Simulation summary

Calculations on a neutral interstitial N atom (N_i) in tetragonal Bi5PtSr8 (space group I-4) (28 atoms per supercell) with TASK yield a DOS within ~0.4 eV of EF of 0.150 states/eV per atom. With r2SCAN, we obtain for a (100)-oriented orthorhombic IrLa3 surface (space group Pnma) (7.3 Å slab) a DOS within ~0.2 eV of EF of 1.139 states/eV per atom. Calculations on a Ru-on-Rh substitution (RuRh) in tetragonal RhTi2 (space group I4/mmm) (substitution level 1/9) with r2SCAN (remark: doubtful) yield a substitutional energy of 0.22 eV. Calculations on tetragonal Au3PtZr2Hf2 (space group I4mm) with PET-OMat-S (machine-learned potential) yield a Hill shear modulus of 61.56 GPa, a Young's modulus (Voigt–Reuss–Hill average) of 160.1 GPa, a Γ-point frequency of the computational cell's topmost phonon branch of 189.1 cm⁻¹, a formation energy referenced to the P4mm phases of HfZrAu2 and HfZrPt2 of 11.61 meV/atom, a Poisson's ratio νH in the Hill approximation of 0.300 and a polycrystalline P-wave velocity of 3.915 km s⁻¹. With r2SCAN, we obtain for a (100)-oriented tetragonal Al3Ru4Mo surface (space group I4/mmm) (8.5 Å slab) an E_vac − EF of 4.88 eV. With r2SCAN+D3(BJ), we obtain for a neutral Te vacancy (VTe) (site 3 of 4) in rhombohedral Sb4SSeTe4 (space group R3m) (40 atoms per supercell) a computed E_LUMO − E_HOMO of 0.132 eV. Calculations on monoclinic Al2Ga2BP5 (space group Cm) with HSE06 yield a computed band gap Eg of 1.82 eV. Calculations on MgZr4N5 (space group I4/m) with r2SCAN yield a unit-cell parameter a of 7.198 angstrom and a unit-cell edge length c of 4.539 angstrom. With HSE06, we obtain for a freestanding sheet of monoclinic Ni2MnS6 (space group C2/m) (1L) a maximum spin magnetic moment on a single atom of 3.316 Bohr magnetons. With PBEsol, we obtain for a (010)-oriented orthorhombic In3AgAu2YCa2 surface (space group Amm2) (20.3 Å slab) (remark: doubtful) a DOS within ~0.2 eV of EF of 0.591 states/eV per atom. With r2SCAN, we obtain for a (10-10)-oriented rhombohedral AuLiH2 surface (space group R-3m) (9.1 Å slab) a surface formation energy of 0.57 J/m2. With PBEsol, we obtain for tetragonal Cu2GdSi2 (space group I4/mmm) a cell volume per atom of 15.5 Å³ per atom. Measurements on Cu2GdSi2 (I4/mmm) find a volume of 15.37 Å³/atom (diffraction). With PET-OMat-S (machine-learned potential), we obtain for monoclinic Mo4As5P (space group Cm) a formation enthalpy of -0.31 eV atom⁻¹. With HISS, we obtain for a neutral La vacancy (VLa) (14-fold site) in tetragonal SnAl2La5 (space group I4/mcm) (32 atoms per supercell) a DOS within ~0.4 eV of EF of 0.747 states/eV per atom. With r2SCAN+D3(BJ), we obtain for a neutral Hf vacancy (VHf) in rhombohedral HfSeH2 (space group R3m) (32 atoms per supercell) (remark: doubtful) a cell spin magnetic moment of 0.444 Bohr magnetons and a maximum spin magnetic moment on a single atom of 0.140 Bohr magnetons. With HSE06, we obtain for monoclinic Cd2ZnMg3S3Se3 (space group Cm) a density of 3.886 g/cc, a ⟨dNN⟩ of 2.468 angstrom, a unit-cell parameter a of 15.23 angstrom, a b-axis lattice constant of 4.128 angstrom, a unit-cell edge length c of 9.800 angstrom and a β angle of the conventional unit cell of 105.0 deg.